DFT-PBEsol run on In5P3S3 (Pmm2, No. 25) finished: cell volume per atom = 26.2 Å³ per atom
DFT-HSE06 run on Ti3Pt (Pm-3n, No. 223) finished: cell volume per atom = 15.7 Å³ per atom [lab value: volume 15.91 Å³/atom (diffraction)]
SevenNet-0 (machine-learned potential) run on LuAu3 (Pmmn, No. 59) finished: cell volume per atom = 19.5 Å³ per atom
DFT-PBEsol run on TaV2N3 (R32, No. 155) finished: cell volume per atom = 9.2 Å³ per atom
DFT-PBEsol run on LiSrBi (P4/nmm, No. 129) finished: cell volume per atom = 28.5 Å³ per atom
DFT-HSE06 run on zircon-type ZrSiO4 finished: cell volume per atom = 10.9 Å³ per atom [lab value: volume 10.97 Å³/atom (diffraction)]
DFT-r2SCAN run on TiPtPdAu (I-4m2, No. 119) finished: cell volume per atom = 15.5 Å³ per atom
r2SCAN+SOC run on Ti5W (Cmmm, No. 65) finished: cell volume per atom = 17.0 Å³ per atom